YScTeS [R3m, #160] / r²SCAN / bulk modulus B 81 GPa
CaRh3O6 [P21/m] / r²SCAN / occupation n_4d per Rh atom 7.2 / occupied Rh 4d band centre relative to the VBM -2.88 eV / occupation n_2p per O atom 4.9 / occupied O 2p band centre relative to the VBM -4.45 eV
NiTe2O5 [Pnma, #62] / r2SCAN+U / separation of the two highest valence bands in the VBM spin channel 0.00 eV
MoCrRh2 [I4/mmm, #139] / r²SCAN / Cr–Rh nearest-neighbor distance 2.70 Å / Mo–Rh nearest-neighbor distance 2.70 Å
BaFe(CO3)2 [P-1, #2] / r2SCAN+U / electron effective mass at 3° from [1−10] 10 m_0 / electron effective mass at 2° from [110] 20 m_0 / electron effective mass at 3° from the normal to the ab plane 44 m_0
GdMg3 [Fm-3m, #225] / r²SCAN / mean atomic volume 25 Å3/atom [experimental value: volume 24.41 Å³/atom (diffraction)]
HoIr2Si2 [I4/mmm], 193Ir Mössbauer spectrum / r²SCAN / Ir Mössbauer shift δ (w.r.t. Ir metal) -0.07 mm/s
FeCo3 [P2/m, #10] / r²SCAN / logarithmic derivative of the magnetic moment with respect to volume 0.41 / bulk modulus −V(∂P/∂V) 202 GPa
VNi2Pt [I-4m2, #119] / r²SCAN / small-sphere absorption in water over the 400–700 nm range 6.6 μm²/μm³ / small-sphere absorption in water over the 700–1350 nm range 2.6 μm²/μm³
Rb3AcTa2O8 [P-3m1] / r²SCAN / m_h* (ab plane) 12 m_0 / m_h* (∥ c) 5.0 m_0
Sr2Ir3Sn [R-3m] / r²SCAN / modulus of rigidity 49.6 GPa / tensile modulus 132 GPa / Poisson's ratio 0.33 / theoretical density 11.8 g cm⁻³ / bulk modulus −V(∂P/∂V) 127 GPa / A^U 0.22
Ca2Co5C4 [Fmmm, #69] / r²SCAN / logarithmic derivative of the magnetic moment with respect to volume 3.98 / bulk modulus −V(∂P/∂V) 179 GPa
HfZrInC [P-3m1, #164] / r²SCAN / small-sphere absorption in water over the 400–700 nm range 15 μm²/μm³ / small-sphere absorption in water over the 700–1350 nm range 5.4 μm²/μm³
MoPd3 [Pmmn] / r²SCAN / ρλ along the worst axis 31.6 ×10⁻¹⁶ Ω m²
Ag2NiCr3Se8 [R-3m, #166] / r²SCAN (remark: metallic, and in good metals electrons carry most of the heat) / ratio of bulk to shear moduli (K/G) 4.27 / P-wave velocity V_P 4.03 km s⁻¹ / speed of sound (transverse waves) 1.71 km s⁻¹ / mean sound velocity v_m 1.93 km s⁻¹ / characteristic Debye temperature Θ 207 K / κ_min 0.54 W/(m·K)
NiPd2Ge4 [R-3m] / r²SCAN / calculated band gap 0.0 eV
Sr5Au5Zn2 [C2/m, #12] / r²SCAN / DOS at the Fermi level 0.49 per eV per atom
NaLi3GeO4 [I4_1/a, #88] / r²SCAN / m_h* (ab plane) 8.3 m_0 / m_h* (∥ c) 22 m_0
Cu4Te5O12Cl4 [P4/n, #85] / r²SCAN / formation energy from the elements -1.0 eV/atom
Ca2Pt3CuSi4 [P-4m2, #115] / r²SCAN / ε_2^inter(0.5 eV) 76 / ε_2^inter(0.75 eV) 55 / ε_2^inter(1 eV) 37 / ε_2^inter(1.25 eV) 24 / ε_2^inter(1.5 eV) 22 / ε_2^inter(2 eV) 11
YHf2Pt2 [I4/mmm, #139] / r²SCAN / occupation n_4d per Y atom 1.9 / DOS-weighted average of E − E_F over occupied Y 4d states -1.93 eV / occupation n_5d per Hf atom 3.0 / DOS-weighted average of E − E_F over occupied Hf 5d states -2.72 eV / occupation n_5d per Pt atom 8.8 / DOS-weighted average of E − E_F over occupied Pt 5d states -4.41 eV
NpO2(SO4) [P2_1/c, #14] / r²SCAN / Np local moment 0.77 μB
Y2Co3Al [P6_3/mmc, #194] / r²SCAN / L* value 80 / a* (CIELAB colour) 2 / color parameter b* 0.00 / CIELAB chroma C* 2
InIrCl6 [C2] / r2SCAN+rVV10 / occupation n_5s per In atom 0.9 / occupied In 5s band centre relative to the VBM -6.99 eV / occupation n_5p per In atom 1.4 / occupation n_5d per Ir atom 7.4 / occupied Ir 5d band centre relative to the VBM -2.27 eV / occupation n_3p per Cl atom 5.3